We ran r²SCAN on NaLuTe2 (R-3m, no. 166) and found that its optical permittivity ε_opt is 6.64.
When LiF (rock salt, Fm-3m) is measured, the electronic permittivity is 1.92. When LiF (P4/mmm, no. 123) is calculated with r²SCAN, the optical permittivity ε_opt is 1.60, the lowest optical phonon frequency is 61 cm^-1, the maximum zone-center phonon frequency with LO-TO splitting is 636 cm^-1 and the Pekar factor 1/ε∞ − 1/ε_0 is 0.401.
As measured, ZnTe (F-43m) has an electronic permittivity of 7.28 (300 K). We ran r²SCAN on ZnTe (P6422, no. 181) and found that its optical permittivity ε_opt is 10.86.
When CdGe2S4 (I-4, no. 82) is calculated with r²SCAN, the optical permittivity ε_opt is 7.89.
In the lab, CuAlO2 (R-3m) shows an electronic permittivity of 5.1 (single crystal, in the basal plane, fit to refractive-index dispersion from interference fringes). When 2H-CuAlO2 (P63/mmc, no. 194) is calculated with r²SCAN, the optical permittivity ε_opt is 5.25, the lowest optical phonon frequency at Γ is 77 cm^-1, the maximum zone-center phonon frequency with LO-TO splitting is 881 cm^-1 and the mean infrared-active phonon frequency is 412 cm^-1.
When Cs2RbYCl6 (Fm-3m, no. 225) is calculated with r²SCAN, the optical permittivity ε_opt is 2.47.
We ran r²SCAN on gurimite (Ba3V2O8) and found that its optical permittivity ε_opt is 3.68, its lowest optical phonon frequency at Γ is 41 cm^-1 and its maximum zone-center phonon frequency with LO-TO splitting is 935 cm^-1.
We ran r²SCAN on LuGeF7 (P212121, no. 19) and found that its optical permittivity ε_opt is 2.23, its lowest optical phonon frequency at Γ is 59 cm^-1 and its maximum zone-center phonon frequency with LO-TO splitting is 699 cm^-1.
When Ca6ZrO8 (Fm-3m, no. 225) is calculated with r²SCAN, the optical permittivity ε_opt is 3.42, the lowest optical phonon frequency at Γ is 120 cm^-1 and the maximum zone-center phonon frequency with LO-TO splitting is 608 cm^-1.
We ran r²SCAN on Cs2AgCl (R-3m, no. 166) and found that its optical permittivity ε_opt is 3.46, its lowest optical phonon frequency is 43 cm^-1, its maximum zone-center phonon frequency with LO-TO splitting is 134 cm^-1 and its Ag vibrational wavenumber (in phase with its own images) is 46 cm^-1.
In experiments on Ta2O5 (phase not stated), the electronic permittivity is 4.84 (refractive index squared). We ran r²SCAN on B-Ta2O5 (C2/c, no. 15) and found that its optical permittivity ε_opt is 5.14, its lowest optical phonon frequency is 85 cm^-1, its maximum zone-center phonon frequency with LO-TO splitting is 986 cm^-1, its greatest of the three principal refractive indices is 2.38 and its largest principal value of Z*(Ta) is 8.07 e.
When AlAsO4 (P3121, no. 152) is calculated with r²SCAN, the optical permittivity ε_opt is 2.57, the lowest optical phonon frequency is 49 cm^-1, the maximum zone-center phonon frequency with LO-TO splitting is 1042 cm^-1 and the spectral width with ε′ < 0 between 770 and 1250 cm⁻¹ is 101 cm^-1.
We ran r²SCAN on CuScSe2 (P3m1, no. 156) and found that its optical permittivity ε_opt is 10.57, its lowest optical phonon frequency at Γ is 83 cm^-1, its maximum zone-center phonon frequency with LO-TO splitting is 294 cm^-1 and its mean infrared-active phonon frequency is 154 cm^-1.
When Lu6(BO3)4(CO3)2(C2O4) (P21/c, no. 14) is calculated with r²SCAN, the optical permittivity ε_opt is 2.93, the lowest optical phonon frequency at Γ is 39 cm^-1 and the maximum zone-center phonon frequency with LO-TO splitting is 1738 cm^-1.
We ran r²SCAN on InOBr (Pmmn, no. 59) and found that its optical permittivity ε_opt is 3.85.
As measured, CaO (Fm-3m) has an electronic permittivity of 3.4 (square of refractive index). We ran r²SCAN on CaO and found that its optical permittivity ε_opt is 3.52, its lowest optical phonon frequency is 284 cm^-1, its maximum zone-center phonon frequency with LO-TO splitting is 566 cm^-1 and its Pekar factor 1/ε∞ − 1/ε_0 is 0.213.
We ran r²SCAN on CdIn2SiP4 (I-42m, no. 121) and found that its optical permittivity ε_opt is 9.62, its lowest optical phonon frequency at Γ is 68 cm^-1 and its maximum zone-center phonon frequency with LO-TO splitting is 473 cm^-1.
We ran r²SCAN on Li2TiWO6 (R3, no. 146) and found that its optical permittivity ε_opt is 4.29, its lowest optical phonon frequency at Γ is 182 cm^-1, its maximum zone-center phonon frequency with LO-TO splitting is 861 cm^-1 and its mean infrared-active phonon frequency is 265 cm^-1.
We ran r²SCAN on K2PtF6 (P-3m1) and found that its optical permittivity ε_opt is 2.36, its lowest optical phonon frequency at Γ is 53 cm^-1 and its maximum zone-center phonon frequency with LO-TO splitting is 614 cm^-1.
We ran LDA on CsBF4 (F-43m, no. 216) and found that its optical permittivity ε_opt is 2.00, its lowest optical phonon frequency at Γ is 63 cm^-1, its maximum zone-center phonon frequency with LO-TO splitting is 1134 cm^-1 and its spectral width with ε′ < 0 between 770 and 1250 cm⁻¹ is 68 cm^-1.
We ran r²SCAN on NaZr2N3 (Immm, no. 71) and found that its optical permittivity ε_opt is 8.79, its lowest optical phonon frequency at Γ is 137 cm^-1, its maximum zone-center phonon frequency with LO-TO splitting is 651 cm^-1 and its mean infrared-active phonon frequency is 155 cm^-1.
When RbSc5Te8 (C2/m) is calculated with r²SCAN, the optical permittivity ε_opt is 9.51.
In experiments on PbI2 (P-3m1), the electronic permittivity is 5.9 (along c, infrared reflectivity). We ran r²SCAN on PbI2 (C2/m, no. 12) and found that its optical permittivity ε_opt is 6.50.
In the lab, NbO2 (I41/a) shows an electronic permittivity of 7.2 (low-temperature phase (distorted rutile), in the basal plane, 298 K, IR reflectance oscillator fit). We ran r²SCAN on distorted-rutile NbO2 (I41/a, no. 88) and found that its optical permittivity ε_opt is 9.74, its lowest optical phonon frequency is 72 cm^-1, its maximum zone-center phonon frequency with LO-TO splitting is 777 cm^-1, its largest principal value of Z*(Nb) is 7.85 e and its greatest of the three principal refractive indices is 3.13.
When Cs2O2 (Immm, no. 71) is calculated with r²SCAN, the optical permittivity ε_opt is 2.97, the lowest optical phonon frequency at Γ is 69 cm^-1, the maximum zone-center phonon frequency with LO-TO splitting is 822 cm^-1 and the mean infrared-active phonon frequency is 163 cm^-1.
We ran r²SCAN on Ca3Cu2Zn2P4 (P-3m1, no. 164) and found that its optical permittivity ε_opt is 10.59, its lowest optical phonon frequency at Γ is 63 cm^-1, its maximum zone-center phonon frequency with LO-TO splitting is 333 cm^-1 and its mean infrared-active phonon frequency is 216 cm^-1.
We ran r²SCAN on Pb2SnF6 (P2/c, no. 13) and found that its optical permittivity ε_opt is 3.34, its lowest optical phonon frequency at Γ is 23 cm^-1 and its maximum zone-center phonon frequency with LO-TO splitting is 441 cm^-1.
We ran r²SCAN on TbBiNb2O8 (P2, no. 3) and found that its optical permittivity ε_opt is 5.44, its lowest optical phonon frequency at Γ is 86 cm^-1, its maximum zone-center phonon frequency with LO-TO splitting is 811 cm^-1 and its mean infrared-active phonon frequency is 130 cm^-1.
We ran r²SCAN on RbNaSiO3 (Cmce, no. 64) and found that its optical permittivity ε_opt is 2.31, its lowest optical phonon frequency at Γ is -95 cm^-1 and its maximum zone-center phonon frequency with LO-TO splitting is 1083 cm^-1.
We ran r²SCAN on LiBeP (P4/nmm, no. 129) and found that its optical permittivity ε_opt is 7.49, its lowest optical phonon frequency at Γ is 206 cm^-1, its maximum zone-center phonon frequency with LO-TO splitting is 638 cm^-1 and its Pekar factor 1/ε∞ − 1/ε_0 is 0.0648.
When zircon-type LuVO4 (I41/amd) is calculated with r²SCAN, the optical permittivity ε_opt is 4.14, the lowest optical phonon frequency at Γ is 97 cm^-1 and the maximum zone-center phonon frequency with LO-TO splitting is 972 cm^-1.
When phenakite (Be2SiO4) is calculated with r²SCAN, the optical permittivity ε_opt is 2.74.